{"formula": "Ir₂PdZn₄", "sg": "No. 139", "xc": "r2SCAN meta-GGA", "computed electronic band gap [eV]": 0.00}
{"formula": "Ga₃AlPSb₃", "sg": "No. 8", "case": "(010) biaxial strain, ε = -1%", "xc": "HSE06 hybrid DFT", "computed electronic band gap [eV]": 0.67}
{"formula": "AgIr₂Cu", "sg": "No. 123", "case": "in the RuIr₂Cu lattice", "xc": "HSEsol", "computed electronic band gap [eV]": 0.00}
{"formula": "TiCrSi3C5", "sg": "P3m1", "xc": "HSEsol", "computed electronic band gap [eV]": 0.85}
{"formula": "Ni₄Cu₃", "sg": "No. 146", "xc": "vdW-DF-cx", "computed electronic band gap [eV]": 0.00}
{"formula": "full-Heusler MnRu₂Sn", "xc": "HSE06 hybrid DFT", "remark": "not the ground state", "computed electronic band gap [eV]": 0.00}
{"formula": "Nb₂MoRu", "sg": "No. 123", "xc": "HSEsol", "computed electronic band gap [eV]": 0.00}
{"formula": "AgCNS", "sg": "No. 160", "case": "+0.5% [11̄00] uniaxial strain", "experiment": "AgCNS (C2/c): band gap = 3.4 eV (powder, nanostructure, diffuse reflectance)", "xc": "DSH", "computed electronic band gap [eV]": 4.87}
{"formula": "CaCu2In", "sg": "P4/mmm", "xc": "r2SCAN meta-GGA", "computed electronic band gap [eV]": 0.00}
{"formula": "AgLiZnTe2", "sg": "P3m1", "xc": "r2SCAN meta-GGA", "computed electronic band gap [eV]": 0.87}
{"formula": "SrScCuTe₃", "sg": "No. 11", "xc": "r2SCAN meta-GGA", "computed electronic band gap [eV]": 0.40}
{"formula": "In₃Al₂As₅", "sg": "No. 119", "xc": "MS-PBEl", "computed electronic band gap [eV]": 0.59}